First-principles data

We ran DFT-r2SCAN on Co$_{Ru}$ in monoclinic Hf$_{2}$RuSi$_{2}$ in C2/m (1 in 6) and found that its a-axis length is 9.910 Å, its b is 3.963 Å, its lattice constant c is 9.409 Å, its mean dopant–neighbour distance over the 4 closest atoms is 2.298 Å and its atomic volume change ΔΩ/Ω$_{0}$ is -1.063 %. When Ge$_{Pt}$ in CuAu-type NiPt (1 in 16) is calculated with DFT-r2SCAN, the a-axis length is 2.697 Å, the lattice constant c is 3.606 Å, the mean dopant–neighbour distance over the 12 closest atoms is 2.627 Å and the atomic volume change ΔΩ/Ω$_{0}$ is -0.072 %. We ran DFT-r2SCAN on Na$_{Fe}$ (site 2 of 2) in orthorhombic FeSi$_{2}$ in Cmce (1 in 16) and found that its a-axis length is 10.02 Å, its b is 7.730 Å, its lattice constant c is 7.783 Å, its mean dopant–neighbour distance over the 8 closest atoms is 2.623 Å and its atomic volume change ΔΩ/Ω$_{0}$ is 2.740 %. We ran DFT-r2SCAN on Ge$_{Sb}$ in tetragonal FrMnSb in P4/nmm (1 in 8) and found that its a-axis length is 4.759 Å, its lattice constant c is 9.417 Å, its mean dopant–neighbour distance over the 4 closest atoms is 2.602 Å and its atomic volume change ΔΩ/Ω$_{0}$ is -0.989 %. We ran DFT-r2SCAN on Cl$_{Te}$ (next to 3 In) in monoclinic AgIn$_{2}$Te$_{3}$I in Cm (5.56% Cl) and found that its a-axis length is 14.80 Å, its b is 4.512 Å, its lattice constant c is 7.976 Å, its mean dopant–neighbour distance over the 3 closest atoms is 2.737 Å and its atomic volume change ΔΩ/Ω$_{0}$ is 0.116 %. We ran DFT-HSE06 on N substituting for O in KPtO6I in P312 (1 in 18) and found that its a-axis length is 5.167 Å, its lattice constant c is 6.097 Å, its mean dopant–neighbour distance over the 2 closest atoms is 1.981 Å and its atomic volume change ΔΩ/Ω$_{0}$ is 0.805 %. When monoclinic Ca$_{2}$ScSbO$_{6}$ in P2$_{1}$/c is calculated with DFT-r2SCAN, the a-axis length is 5.490 Å, the b is 5.643 Å and the lattice constant c is 9.582 Å. In the lab, it shows a = 5.509, b = 5.623 Å (powder, 295 K, X-ray Rietveld refinement in P21/n, on the paper's own axes). When AgGaTe2 in R3m is calculated with DFT-r2SCAN, the a-axis length is 4.477 Å and the lattice constant c is 21.65 Å. We ran DFT-r2SCAN on Ti$_{Sc}$ (site 1 of 2) in monoclinic ScInGaN$_{3}$ in Cm (1 in 6) and found that its a-axis length is 12.28 Å, its b is 3.408 Å, its lattice constant c is 8.069 Å, its mean dopant–neighbour distance over the 4 closest atoms is 1.946 Å and its atomic volume change ΔΩ/Ω$_{0}$ is -0.249 %. When Fe substituting for Si (site 2 of 2) in SiO2 in P212121 (1 in 8) is calculated with DFT-PBEsol, the a-axis length is 7.154 Å, the b is 6.924 Å, the lattice constant c is 7.236 Å, the mean dopant–neighbour distance over the 4 closest atoms is 1.762 Å and the atomic volume change ΔΩ/Ω$_{0}$ is 0.917 %. When Lu substituting for Ca in a sheet of CaFAt (1 in 8) is calculated with DFT-r2SCAN, the a-axis length is 4.066 Å, the vertical distance between the top and bottom atoms is 5.965 Å, the mean dopant–neighbour distance over the 4 closest atoms is 2.336 Å and the relative variation of the area per atom is 0.052 %. When Cd$_{Ga}$ (next to 12 Fe) in triclinic Fe$_{7}$Ga$_{3}$ in P-1 (1 in 9) is calculated with DFT-PBEsol, the a-axis length is 3.676 Å, the b is 5.117 Å, the lattice constant c is 6.797 Å, the mean dopant–neighbour distance over the 12 closest atoms is 2.612 Å and the atomic volume change ΔΩ/Ω$_{0}$ is 1.567 %. We ran DFT-r2SCAN on triclinic La$_{3}$Pt$_{3}$Ge in P-1 and found that its a-axis length is 4.256 Å, its b is 5.972 Å and its lattice constant c is 14.30 Å. When Hg substituting for Ga (site 2 of 3) in In3Ga3SeTe5 in Cm (1 in 9) is calculated with r²SCAN+D3(BJ), the a-axis length is 17.78 Å, the b is 4.173 Å, the lattice constant c is 10.70 Å, the mean dopant–neighbour distance over the 4 closest atoms is 2.769 Å and the atomic volume change ΔΩ/Ω$_{0}$ is -0.368 %. When B substituting for C in Hf2Ti2CN3 in P4/mmm (1 in 4) is calculated with DFT-r2SCAN, the a-axis length is 4.417 Å, the lattice constant c is 4.452 Å, the mean dopant–neighbour distance over the 6 closest atoms is 2.228 Å and the atomic volume change ΔΩ/Ω$_{0}$ is 0.601 %. We ran DFT-PBEsol on zinc blende CdSe and found that its a-axis length is 6.089 Å. When it is measured, a = 6.05 Å (cubic, 300 K).